- ScGa2AlN4 [P-42m], -1.6% biaxial strain in the (100) plane: HSE06 hybrid DFT calculated Eg 3.9 eV
- ZrZnIn2 intermetallic [P4/mmm]: HSE06 hybrid DFT calculated Eg 0.0 eV
- NbRhSn intermetallic [F-43m], -0.75% uniaxial strain along [111]: HSE06 hybrid DFT calculated Eg 1.3 eV
- Mg3Zn2O5 [Immm]: HSE06 hybrid DFT calculated Eg 4.5 eV
- Ca3BeN2O [P4/mmm]: HSE06 hybrid DFT calculated Eg 2.3 eV
- CsErS2 (cesium erbium sulfide) [R-3m]: HSEsol calculated Eg 2.8 eV
- HfSi (hafnium silicide) [Pnma], on the lattice of TiSi: HSE06 hybrid DFT calculated Eg 0.0 eV
- Ag2SiSe3 [P21/c], -3.6% uniaxial strain along [010], other dimensions held: HSE06 hybrid DFT calculated Eg 1.8 eV
- WCu2In [P4/mmm], on the lattice of WIr2In: HSE06 hybrid DFT calculated Eg 0.0 eV
- RbBC [P63/mmc]: HSE06 hybrid DFT calculated Eg 0.7 eV
- tetragonal zircon BiVO4 [I41/amd], +2.25% biaxial strain in the (001) plane: DFT-LDA calculated Eg 2.5 eV
- Li2BF5 [I41/amd]: DSH calculated Eg 14.7 eV
- Pt [I4/mmm]: HSE12 calculated Eg 0.0 eV; vs experimental value: Pt (phase not stated): band gap = 0 eV (a metal, no gap)
- LiAlTe2 [P3m1]: LC-ωPBE calculated Eg 5.7 eV
- BaWF6 (barium tungsten fluoride) [Fm-3m]: DFT-LDA calculated Eg 0.0 eV
- AgCu2InSe4 (silver copper indium selenide) [I-42m]: r²SCAN+SOC calculated Eg 0.0 eV
- Cs2PoI6 [I4/m]: PBEsol0 calculated Eg 2.8 eV
- Mg3ZnO4 [P-6m2], +3% uniaxial strain along [11-20]: r²SCANh calculated Eg 3.8 eV
- Na2LiAg3C6 (sodium lithium silver carbide) [R32]: HISS calculated Eg 3.5 eV
- LaLuSi2O7 [C2], on the lattice of YLuSi2O7: HSE06 hybrid DFT calculated Eg 6.6 eV
- WIrCu [P4/nmm], on the lattice of RuIrCu: HSE06 hybrid DFT calculated Eg 0.0 eV
- GaBNAs [P-6m2], -3% biaxial strain in the (0001) plane: LDA (VWN) calculated Eg 0.2 eV
- chalcopyrite ZnSiAs2 [I-42d], at 1.5 GPa: GW (G0W0@r²SCAN) calculated Eg 1.6 eV; vs experimental value: ZnSiAs2 (chalcopyrite, I-42d) at ambient pressure: band gap = 1.74 eV (298 K, pseudodirect)
- tetragonal Ag2CdI4 [I-42m], +2.4% biaxial strain in the (100) plane: OFR2 calculated Eg 1.8 eV
- Zr4V3CrGe4 [C2/m], at 15 GPa: HISS calculated Eg 0.0 eV
- D03 Fe3Si, -3.6% uniaxial strain along [110], other dimensions held: DFT-LDA calculated Eg 0.0 eV; vs experimental value: unstrained Fe3Si (Fm-3m): band gap = 0 eV (metallic, no gap)
- Ba3Ga2O6 [I4/mmm]: r²SCAN0 calculated Eg 3.4 eV
- WSSe [P-3m1], -2.4% biaxial strain in the (0001) plane, other dimensions held: DFT-LDA calculated Eg 0.7 eV; vs experimental value: WSSe (P3m1): optical gap = 1.84 eV (film, 1 layer, photoluminescence band centre)
- ordered Mg0.2Hg0.8Se0.2Te0.8 [Imm2], at 1 GPa: HSE06 hybrid DFT calculated Eg 0.4 eV
- MoZr2TiN4 [Cmmm]: HSE06 hybrid DFT calculated Eg 0.0 eV
- Ni5Li intermetallic [P4/mmm]: HSEsol calculated Eg 0.0 eV
- NiCu2Zn intermetallic [Fm-3m]: HISS calculated Eg 0.0 eV